[DFT (PBEsol)] In6GaP7 in No. 146: formation enthalpy = -0.23 eV atom⁻¹
[vdW-DF2] Pd6HfGe4 in No. 187: volume per atom = 18.2 Å3/atom
[PET-OMat-S (machine-learned potential)] CrSn4C5 in No. 156: bulk modulus B0 = 128 GPa
[HSE06 hybrid DFT] N-Nb2O5 in No. 12, -2.4% (001) biaxial strain: volume per atom = 13.5 Å3/atom [lab value: unstrained Nb2O5 (C2/c): volume = 11.91 Å³/atom (diffraction)]